Computed values

Fe5 Ni3 in Im-3m by PBE → volume 11.7 Å³/atom
rock-salt strontium sulfide, +2% axial strain in the [001] direction by WC → volume 27.2 Å³/atom; vs measured: unstrained SrS (Fm-3m): volume 27.27 Å³/atom (diffraction)
Al2 Ga1 O6 Sc1 in R3 by PBEsol → volume 9.7 Å³/atom
MnP-type zirconium monotelluride in Pnma, +0.5% axial strain in the [100] direction by PBE → volume 24.6 Å³/atom; vs measured: unstrained ZrTe (Pnma): volume 24.20 Å³/atom (293 K, diffraction)
Co6 Cu1 in P-3m1 by PBEsol → volume 10.5 Å³/atom
LuTbFe4 in F-43m by PBEsol → volume 14.5 Å³/atom
Bi3 In4 Sb1 in Amm2, +0.8% axial strain in the [010] direction by SevenNet-l3i5 (machine-learned potential) → volume 31.1 Å³/atom
S (sulfur) in P3221, at 1 gigapascals by PBE+D4 → volume 21.4 Å³/atom; vs measured: S (Fddd) at ambient pressure: volume 25.32 Å³/atom (diffraction)